As measured, WS2 (R3m) has an ionisation energy of 5.74 eV (film, 1 layer). Within HSE06@PBE, a 2D form of 2H-WS2 (3 layers thick) is found to have a valence band maximum below the vacuum level of 5.41 eV.

When CsCl (Pm-3m) is measured, the ionisation energy is 7.71 eV (photoelectric threshold). The (001) surface of rock-salt CsCl (Fm-3m) (6.9 Å film) was studied in PBE+D3, where its valence band maximum below the vacuum level equals 5.39 eV.